When MoIr3 in P63/mmc is calculated with r2SCAN, the shear modulus is 203 GPa and the Young's modulus is 514 GPa.

We ran r2SCAN+rVV10 on KAgFe2Te4 (potassium silver iron telluride) in P2, #3 and found that its magnetic moment is 0.0 μB per atom.

When Hf2FeSi2 (hafnium iron silicide) in Immm, #71 is calculated with r2SCAN, the density is 9.94 g/cm³, the energy above competing phases is 9 meV/atom, the cohesive energy is 6.08 eV/atom and the states at Fermi level is 0.45 per eV per atom.

We ran r2SCAN+rVV10 on NiAl2O4 (nickel aluminum oxide) in Imma, #74 and found that its volume is 9 Å³ per atom.

When Mn2TlSbTe in I4mm, #107 (transition: Néel) is calculated with r2SCAN fit to orders, the Curie-Weiss temperature by the fit to orders is -1738 K, the magnon bandwidth by the fit to orders is 116 meV and the magnon speed by the fit to orders is 24.8 km/s.

We ran r2SCAN on CuMnCr2O6 (copper manganese chromium oxide) in P1, #1 and found that its formation energy is -1.9 eV per atom.

We ran r2SCAN on chalcopyrite InAlAs2 in I-42d, #122 and found that its formation energy is -0.5 eV per atom.

We ran PBE on LiSiBO4 in I-4, #82 and found that its volume is 10 Å³ per atom. Experiment gives it a volume of 9.29 Å³/atom (diffraction).

When Na2PdS2 in Immm is calculated with HSEsol, the magnetic moment is 0.0 μB per atom.

When PaUO5 (protactinium uranium oxide) in Pmma, #51 is calculated with r2SCAN+rVV10, the formation energy is -3.7 eV per atom.

We ran r2SCAN on PuB2 (plutonium boride) in P6/mmm, #191 and found that its largest atomic moment is 4.21 μB, its magnetisation is 0.00 T, its size of the spin polarisation at Fermi level is 0.0 % and its lead of parallel spins over the best other order is -122 meV per magnetic atom.

When Ca5Mn4O10 in C2/m is calculated with r2SCAN+U, the volume is 13 Å³ per atom.

When MnZnSb (manganese zinc antimonide) in P2_1/m, #11 is calculated with r2SCAN+rVV10, the magnetic moment is 0.0 μB per atom.

When Pd4Au3Hg in Im-3m is calculated with PBE, the density is 14.87 g/cm³, the energy above competing phases is -14 meV/atom, the cohesive energy is 3.15 eV/atom and the states at Fermi level is 0.28 per eV per atom.

We ran HSEsol on Cs2TeS3 in Cc, #9 and found that its calculated band gap is 3.3 eV.

When FrPbI3 (francium lead iodide) in Cmcm, #63 (temperature: 200, mass of: Fr, mass: 132.9) is calculated with Boltzmann equation in r2SCAN+rVV10, with Fr's mass set to 132.9, the share of the lattice thermal conductivity that is tunnelling between modes at 200 K by the Boltzmann equation in r2SCAN, with one element's mass changed is 15 %, the share of the heat-carrying phonons' scattering that is by four-phonon collisions at 200 K by the Boltzmann equation in r2SCAN, with one element's mass changed is 12 %, the free path beyond which half of the heat is carried at 200 K by the Boltzmann equation in r2SCAN, with one element's mass changed is 6.5 nm, the lattice thermal conductivity along a at 200 K by the Boltzmann equation in r2SCAN, with one element's mass changed is 0.74 W/(m K), the lattice thermal conductivity along b at 200 K by the Boltzmann equation in r2SCAN, with one element's mass changed is 0.44 W/(m K) and the lattice thermal conductivity along c at 200 K by the Boltzmann equation in r2SCAN, with one element's mass changed is 0.94 W/(m K).

When KSn2P2 (potassium tin phosphide) in P6_3/mmc, #194 is calculated with r2SCAN, the calculated band gap is 0.0 eV.

When intermetallic SrCaCd in P4/mbm, #127 is calculated with r2SCAN, the volume is 38 Å³ per atom.

When Li2MnOS in I4/mmm, #139 is calculated with r2SCAN, the magnetic moment is 0.0 μB per atom.

We ran r2SCAN on Li2LuAuCl6 (lithium lutetium gold chloride) in P-1, #2 and found that its volume is 26 Å³ per atom.

When Mn3In2O8 in C2 is calculated with PBE, the density is 5.75 g/cm³, the energy above competing phases is 27 meV/atom and the cohesive energy is 4.78 eV/atom.

We ran r2SCAN on LuRh3Ge2 (lutetium rhodium germanide) in P6/mmm, #191 and found that its density is 10.54 g/cm³, its energy above competing phases is 72 meV/atom, its cohesive energy is 5.53 eV/atom and its states at Fermi level is 0.24 per eV per atom.

We ran r2SCAN on Nb3Ru3Sb2As in P3m1, #156 and found that its volume is 19 Å³ per atom.

We ran r2SCAN+rVV10 on RbBi2CuSe3S in Cmcm, #63 and found that its volume is 27 Å³ per atom.

We ran HSE06 on NaN5 in Cm and found that its formation energy is 0.1 eV per atom.

We ran r2SCAN+rVV10 on Ba5PHF8 in P4mm, #99 and found that its formation energy is -3.6 eV per atom.

When RbLaTiO4 (rubidium lanthanum titanium oxide) in P4/nmm, #129 is calculated with r2SCAN+rVV10, the formation energy is -3.3 eV per atom.

When intermetallic HoNiIn in P-62m, #189 is calculated with r2SCAN (remark: 4f levels left out), the calculated band gap is 0.0 eV.

When intermetallic EuAl3 in Pm-3m, #221 is calculated with r2SCAN, the calculated band gap is 0.0 eV.

We ran r2SCAN+rVV10 on Ag3FeCl6 (silver iron chloride) in P2_1/c, #14 and found that its formation energy is -0.9 eV per atom.

We ran PBE on ZrB (zirconium boride) in P-6m2, #187 (no spin) and found that its bulk modulus is 156 GPa.

We ran r2SCAN on MnP-type IrSi in Pnma, #62 and found that its magnetic moment is 0.0 μB per atom.